Simulation summary

1. orthorhombic elemental iodine (space group Cmce, #64): vdW-DF-cx atomic volume 38.8 Å3/atom; vs experiment: volume = 42.63 Å³/atom (diffraction)
2. inverse perovskite barium lithium fluoride: PBEsol atomic volume 12.4 Å3/atom
3. 1T-CrTe2 (space group P-3m1): AM05 atomic volume 24.4 Å3/atom
4. BiTeCl (space group P63mc): BLYP (remark: it relaxed far from the starting structure) atomic volume 53.8 Å3/atom
5. Zr2Co (space group I4/mcm): revTPSS atomic volume 17.9 Å3/atom; vs experiment: volume = 18.62 Å³/atom (diffraction)
6. vanadyl molybdate (space group P4/n, #85): PBE atomic volume 15.2 Å3/atom; vs experiment: volume = 13.30 Å³/atom (diffraction)
7. rock-salt YS (space group Fm-3m): SCAN atomic volume 21.1 Å3/atom; vs experiment: volume = 20.65 Å³/atom (diffraction)
8. EuKS4Si (space group P21, #4): r2SCAN+rVV10 atomic volume 25.0 Å3/atom; vs experiment: volume = 24.64 Å³/atom (170 K, diffraction)
9. AuCu3-type Pt3Tm: HSEsol atomic volume 16.1 Å3/atom; vs experiment: volume = 16.48 Å³/atom (diffraction)
10. α-CdSO4 (space group Pmn21): B3LYP atomic volume 13.0 Å3/atom; vs experiment: volume = 12.12 Å³/atom (diffraction)
11. GdRh2 (space group Fd-3m, #227): vdW-DF2 atomic volume 19.6 Å3/atom
12. Ca12Al14O33 (space group I-4): vdW-DF2 atomic volume 15.3 Å3/atom